Calculated properties

- TaWC<sub>2</sub> (Imm2), on the lattice of TaWN2: HISS calculated band gap 0.00 eV
- Ti<sub>6</sub>NbAl<sub>5</sub> (P2/m): DFT (r2SCAN) density 4.362 g/cm³, mean distance to the nearest neighbour 2.779 Å, lattice constant a 4.750 Å, lattice constant b 5.940 Å, lattice constant c 6.996 Å, β of the conventional cell 96.66 °
- RuCo5Cu2 (P-6m2), +2.25% shear strain between [11-20] and [0001]: PBEsol+DMFT calculated band gap 0.00 eV
- Nb<sub>2</sub>MoTe<sub>6</sub> (C2/m): TM (remark: doubtful: it includes the strain energy of another functional's geometry) energy of formation -0.45 eV/atom
- UPdAs2 (P4/nmm): DFT (r2SCAN) density of states within about 0.2 eV of the Fermi level 0.862 states/eV per atom, spin polarisation near the Fermi level 41.60 %, largest spin moment on one atom 1.918 μB; vs lab value: ordered moment = 1.69 μB (for U, 8.7 K, neutron diffraction)
- Na<sub>2</sub>AgBiS<sub>4</sub> (P2): DFT (r2SCAN) density of states within about 0.4 eV of the Fermi level 0.368 states/eV per atom, energy relative to the I-4 order -71.58 meV/atom
- Nb<sub>3</sub>MnSi<sub>2</sub>Sn<sub>2</sub> (P-6m2): DFT-PBEsol energy of formation -0.20 eV/atom
- LiUFe<sub>4</sub>P<sub>4</sub> (Cmmm): DFT-PBEsol lattice constant a 5.305 Å, lattice constant b 9.049 Å, lattice constant c 5.290 Å, density 7.745 g/cm³, mean distance to the nearest neighbour 2.319 Å
- BaSi2 (P4332), at 4.5 GPa: DFT (LDA) calculated band gap 0.00 eV; vs lab value: BaSi2 (orthorhombic BaSi2 type, Pnma) at ambient pressure: band gap = 1.3 eV (300 K, indirect)
- Hf<sub>2</sub>TiSe<sub>6</sub> (C2/m): HSE06+D3 calculated band gap 0.67 eV
- ZrAuPb (Pnma), on the lattice of ZrAuSn: DFT-PBEsol density of states within about 0.4 eV of the Fermi level 0.416 states/eV per atom
- wolframite-type GaTaO4 (P2/c): DFT-PBEsol onset of strong absorption (10 per μm) 4.093 eV, reflectance at 589 nm 17.08 %, refractive index at 589 nm 2.409, extinction coefficient at 589 nm 0.000, refractive index at 193 nm 2.022, extinction coefficient at 193 nm 1.359
- CsInZnSe<sub>2</sub> (Cmme): DFT (r2SCAN) calculated band gap 0.35 eV
- Ba<sub>2</sub>IrN<sub>6</sub> (Fm-3m): MS-PBEl energy of formation 1.34 eV/atom
- ε-nickel nitride, +3% biaxial strain in the (10-10) plane: r2SCAN+rVV10 density of states within about 0.2 eV of the Fermi level 0.587 states/eV per atom
- Ta<sub>2</sub>V<sub>2</sub>CrRh (P-1): DFT-PBEsol calculated band gap 0.00 eV
- MoP2 (C2/m), +2.4% uniaxial strain along [001]: r2SCAN+SOC density of states within about 0.2 eV of the Fermi level 0.201 states/eV per atom, energy relative to the unstrained cell 8.191 meV/atom, uniaxial stress, positive in tension 7.620 GPa
- C8H4As2 (P21/c), at 4 GPa: DFT (LDA) mean electron mass 0.61 m_e
- PbTiAs2O8 (C2/m), +4.5% biaxial strain in the (010) plane: hybrid DFT (HSE06) mean electron mass 1.30 m_e
- Pt<sub>4</sub>Ag<sub>3</sub>Sn (I4/mmm), +2.4% biaxial strain in the (110) plane, other dimensions held: DFT (r2SCAN) reflectance at 589 nm 57.41 %, refractive index at 589 nm 2.510, extinction coefficient at 589 nm 3.354, refractive index at 193 nm 1.409, extinction coefficient at 193 nm 1.668
- Co<sub>5</sub>Ni<sub>3</sub> (Cmmm), +1.5% uniaxial strain along [100]: PBEsol+SOC density of states within about 0.2 eV of the Fermi level 1.137 states/eV per atom, largest spin moment on one atom 1.685 μB, largest orbital moment on one atom, in size 0.080 μB
- Au<sub>3</sub>Cu (Pmmn): MACE-MPA-0 (machine-learned potential) shear modulus (Hill average) 22.18 GPa, Young's modulus (Hill average) 63.14 GPa, Poisson's ratio (Hill average) 0.423, longitudinal speed of sound in a polycrystal 3.211 km/s, transverse speed of sound in a polycrystal 1.170 km/s, elastic Debye temperature 154.6 K
- MnTeS<sub>2</sub> (R-3m), -1% biaxial strain in the (0001) plane: DFT (LDA) density of states within about 0.2 eV of the Fermi level 0.633 states/eV per atom, mean Fermi velocity 4.098 10⁵ m/s, spin polarisation near the Fermi level -50.71 %, largest spin moment on one atom 1.835 μB, magnetocrystalline anisotropy per volume (positive for an easy axis) -1.440 MJ/m³, orbital moment of the most magnetic element 0.021 μB
- Cs<sub>2</sub>MgCdP<sub>2</sub> (P-4m2): PET-OMat-S (machine-learned potential) volume 30.5 Å³/atom
- molybdenum trioxide (Cmcm), +2% uniaxial strain along [100]: evGW@r2SCAN calculated band gap 0.98 eV; vs lab value: unstrained MoO3 (Pnma): optical gap = 3.1 eV (commercial sample, approximate, optical absorption edge)
- GaSiO<sub>3</sub> (P-31m), +2.25% shear strain between [1-100] and [0001]: GW (G0W0 from HSE06) calculated smallest direct gap 7.024 eV
- LiMgPdSn (P4<sub>2</sub>22): PET-OMat-S (machine-learned potential) bulk modulus 63 GPa
- B2 IrAl (Pm-3m), at 8 GPa: DFT (r2SCAN) (remark: without LO-TO splitting) top optical phonon 317 cm-1
- Ni<sub>2</sub>Al<sub>3</sub> (P-3m1), on the lattice of Rh2Al3: DFT (r2SCAN) density of states within about 0.2 eV of the Fermi level 0.257 states/eV per atom, shear modulus (Hill average) 72.57 GPa, Young's modulus (Hill average) 168.0 GPa, elastic constant C11 175.7 GPa, elastic constant C12 39.07 GPa, elastic constant C13 30.27 GPa; vs lab value: unstrained Ni2Al3 (P-3m1): Young's modulus = 224 GPa
- V2CrC2 (Cmc21): MS-B86bl density of states within about 0.2 eV of the Fermi level 0.644 states/eV per atom
- Ti<sub>2</sub>TaOs (P4/mmm): DFT-PBEsol volume 15.6 Å³/atom
- C<sub>52</sub>H<sub>62</sub>Si<sub>2</sub> (P-1), at 1.5 GPa: HLE17 calculated band gap 0.60 eV